HSE06 predicts that InGaN2 (space group Pmc21, no. 26) has a calculated band gap of 1.6 eV. Experiment gives In0.5Ga0.5N (alloy, wurtzite, P63mc) a band gap of 1.75 eV (film, 295 K, optical absorption).